Calculations on an indium atom occupying a palladium lattice site (InPd) in a sheet of Ge1 Pd1 S3 (substituted fraction x = 1/4) with hybrid DFT (HSE06) (remark: doubtful) yield a calculated widest DOS gap near the Fermi level E<sub>F</sub> of 1.207 eV.

With hybrid DFT (HSE06), we obtain for Hg substituting for In (site 1 of 2) in In2AlP3 (C2221) (1 in 8) a calculated widest DOS gap near the Fermi level E<sub>F</sub> of 1.930 eV and a calculated energy separation between the highest filled and lowest empty states of 0.000 eV.

Calculations on a neutral Te vacancy (site 5 of 5) in Cd3Zn3STe5 (P1) (24-atom cell) with hybrid DFT (HSE06) yield a calculated widest DOS gap near the Fermi level E<sub>F</sub> of 1.608 eV and a calculated energy separation between the highest filled and lowest empty states of 1.608 eV.

With hybrid DFT (HSE06), we obtain for Hg3 Se5 Zn2 (Cm) a calculated widest DOS gap near the Fermi level E<sub>F</sub> of 0.622 eV and a calculated energy separation between the highest filled and lowest empty states of 0.622 eV.

With DFT (PBEsol), we obtain for an aluminum atom occupying a gallium lattice site (AlGa) in Ga1 Ge1 Na1 O4 (I-4) (substituted fraction x = 1/5) a calculated widest DOS gap near the Fermi level E<sub>F</sub> of 3.440 eV and a calculated energy separation between the highest filled and lowest empty states of 3.440 eV.

With vdW-DF-cx, we obtain for wurtz-stannite Cu<sub>2</sub>CdSiS<sub>4</sub> a calculated widest DOS gap near the Fermi level E<sub>F</sub> of 1.227 eV and a calculated energy separation between the highest filled and lowest empty states of 1.227 eV. In the lab, it shows a band gap of 2.45 eV (orthorhombic).

Calculations on a neutral Te interstitial in SnGe5Te6 (Cm) (36-atom cell) with HSEsol yield a calculated widest DOS gap near the Fermi level E<sub>F</sub> of 0.251 eV and a calculated energy separation between the highest filled and lowest empty states of 0.251 eV.

Calculations on InTeI (C2/m) with r2SCAN+D3(BJ)-ATM yield a calculated widest DOS gap near the Fermi level E<sub>F</sub> of 1.420 eV and a calculated energy separation between the highest filled and lowest empty states of 1.420 eV.

Calculations on Al1 As4 Ga2 In1 (I-4) with DFT (r2SCAN) yield a calculated widest DOS gap near the Fermi level E<sub>F</sub> of 1.097 eV and a calculated energy separation between the highest filled and lowest empty states of 1.097 eV.

With HISS, we obtain for a neutral tellurium antisite on the mercury site (TeHg) in Hg1 S2 Te3 Zn4 (R3m) (simulation box of 40 atoms) a calculated widest DOS gap near the Fermi level E<sub>F</sub> of 0.702 eV, a calculated energy separation between the highest filled and lowest empty states of 0.702 eV, a total spin moment per cell of 2 Bohr magnetons and a largest single-site spin moment (m<sub>max</sub>) of 0.600 Bohr magnetons.

With HSE06+D3(BJ), we obtain for an arsenic atom occupying a selenium lattice site (AsSe) (next to 3 Sn) in Pt1 S3 Se1 Sn1 (Cm) (substituted fraction x = 1/6) a calculated widest DOS gap near the Fermi level E<sub>F</sub> of 1.353 eV and a calculated energy separation between the highest filled and lowest empty states of 0.000 eV.

Calculations on a neutral gallium vacancy defect (VGa) (site 2 of 2) in Al1 Ga1 Sb2 (P-4m2) (simulation box of 48 atoms) with DFT (PBEsol) yield a calculated widest DOS gap near the Fermi level E<sub>F</sub> of 0.451 eV and a calculated energy separation between the highest filled and lowest empty states of 0.000 eV.

Calculations on Ge substituting for Al (site 3 of 4) in Al4NP3 (Cm) (1 in 16) with hybrid DFT (HSE06) yield a calculated widest DOS gap near the Fermi level E<sub>F</sub> of 1.101 eV and a calculated energy separation between the highest filled and lowest empty states of 0.000 eV.

With TPSS, we obtain for a rhodium atom occupying a strontium lattice site (RhSr) (17-fold site) in β-strontium orthosilicate (P2<sub>1</sub>/c) (substituted fraction x = 1/8) (remark: doubtful) a calculated widest DOS gap near the Fermi level E<sub>F</sub> of 1.094 eV.

With hybrid DFT (HSE06), we obtain for a selenium atom occupying an oxygen lattice site (SeO) (site 5 of 5) in monoclinic yttrium oxide (C2/m) (substituted fraction x = 1/18) a calculated widest DOS gap near the Fermi level E<sub>F</sub> of 4.898 eV and a calculated energy separation between the highest filled and lowest empty states of 4.898 eV. When undoped Y2O3 (bixbyite, Ia-3) is measured, the band gap is 5.5 eV.

With hybrid DFT (HSE06), we obtain for F1 Mg1 Na1 O4 S1 (C2/c) a calculated widest DOS gap near the Fermi level E<sub>F</sub> of 7.962 eV and a calculated energy separation between the highest filled and lowest empty states of 7.962 eV.

Calculations on Pb3 Se2 Sn3 Te4 (P-1) with PBE0 yield a calculated widest DOS gap near the Fermi level E<sub>F</sub> of 1.015 eV and a calculated energy separation between the highest filled and lowest empty states of 1.015 eV.

With HISS+SOC, we obtain for Ge substituting for Si (site 5 of 5) in SnSi7C8 (Pmm2) (7.14% Ge) a calculated widest DOS gap near the Fermi level E<sub>F</sub> of 2.347 eV and a calculated energy separation between the highest filled and lowest empty states of 2.347 eV.

Calculations on a neutral platinum antisite on the sulfur site (PtS) (site 1 of 2) in Pt3 S4 Se4 Sn1 (P-3m1) (simulation box of 36 atoms) with rev-vdW-DF2 yield a calculated widest DOS gap near the Fermi level E<sub>F</sub> of 0.532 eV and a calculated energy separation between the highest filled and lowest empty states of 0.532 eV.

With DFT-LDA, we obtain for a neutral mercury antisite on the tellurium site (HgTe) (next to 2 Cd and 2 Hg) in Cd4 Hg1 S3 Te2 (Cm) (simulation box of 30 atoms) a calculated widest DOS gap near the Fermi level E<sub>F</sub> of 0.498 eV and a calculated energy separation between the highest filled and lowest empty states of 0.498 eV.

Calculations on a neutral nickel self-interstitial (Ni<sub>i</sub>) in Ge1 Hf1 Ni1 (F-43m) (simulation box of 24 atoms) with hybrid DFT (HSE06) yield a calculated widest DOS gap near the Fermi level E<sub>F</sub> of 0.214 eV and a calculated energy separation between the highest filled and lowest empty states of 0.214 eV.

Calculations on a neutral interstitial copper atom (Cu<sub>i</sub>) in Cl6 In1 K3 (R-3) (simulation box of 30 atoms) with DFT (r2SCAN) yield a calculated widest DOS gap near the Fermi level E<sub>F</sub> of 1.653 eV and a calculated energy separation between the highest filled and lowest empty states of 0.596 eV.

Calculations on Ag2 K2 S4 Ti1 (C222) with AM05 yield a calculated widest DOS gap near the Fermi level E<sub>F</sub> of 1.626 eV and a calculated energy separation between the highest filled and lowest empty states of 1.626 eV.

With DFT (r2SCAN), we obtain for In substituting for Ga (site 1 of 3) in Ga6AlP7 (I-4m2) (16.7% In) a calculated widest DOS gap near the Fermi level E<sub>F</sub> of 1.691 eV and a calculated energy separation between the highest filled and lowest empty states of 1.691 eV.

With hybrid DFT (HSE06), we obtain for lithium hexafluoroplatinate(IV) (Li<sub>2</sub>PtF<sub>6</sub>) (P4<sub>2</sub>/mnm) a calculated widest DOS gap near the Fermi level E<sub>F</sub> of 4.772 eV and a calculated energy separation between the highest filled and lowest empty states of 4.772 eV.

With rVV10, we obtain for AgC<sub>4</sub>NH<sub>3</sub>I (P-1) a calculated widest DOS gap near the Fermi level E<sub>F</sub> of 1.532 eV and a calculated energy separation between the highest filled and lowest empty states of 1.532 eV. When AgC4NH3I (P-1) is measured, the optical gap is 2.92 eV (powder, diffuse reflectance).

With hybrid DFT (HSE06), we obtain for a magnesium atom occupying an indium lattice site (MgIn) (site 1 of 8) in As1 In2 P1 (Cm) (substituted fraction x = 1/16) a calculated widest DOS gap near the Fermi level E<sub>F</sub> of 0.824 eV and a calculated energy separation between the highest filled and lowest empty states of 0.000 eV.

Calculations on P substituting for Te (next to 5 Pb and 1 Sn) in Pb6SnTe7 (R-3) (1 in 14) with hybrid DFT (HSE06) (remark: doubtful: the cells may differ in a second way, such as a distortion that only some of them made, so their differences needn't come from the stated change) yield a calculated widest DOS gap near the Fermi level E<sub>F</sub> of 0.910 eV.

With optB86b-vdW, we obtain for a free-standing 2D crystal of Mo1 S3 Se1 W1 a calculated widest DOS gap near the Fermi level E<sub>F</sub> of 1.751 eV and a calculated energy separation between the highest filled and lowest empty states of 1.751 eV.

With DFT-LDA, we obtain for Cd4 Mg3 S6 Se1 (Cm) a calculated widest DOS gap near the Fermi level E<sub>F</sub> of 1.515 eV and a calculated energy separation between the highest filled and lowest empty states of 1.515 eV.

Calculations on a neutral oxygen vacancy defect (Va<sub>O</sub>) (site 4 of 4) in Cs2 O13 V5 (I4mm) (simulation box of 40 atoms) with hybrid DFT (HSE06) (remark: doubtful) yield a calculated widest DOS gap near the Fermi level E<sub>F</sub> of 2.174 eV.

With r2SCANh, we obtain for Ni substituting for Ge in kesterite Cu2ZnGeS4 (I-4) (1 in 5) a calculated widest DOS gap near the Fermi level E<sub>F</sub> of 0.708 eV, a calculated energy separation between the highest filled and lowest empty states of 0.000 eV, a total spin moment per cell of 2 Bohr magnetons and a largest single-site spin moment (m<sub>max</sub>) of 1.428 Bohr magnetons. Experimentally, undoped Cu2ZnGeS4 (I-4) has a band gap of 2.07 eV (300 K, optical transmission).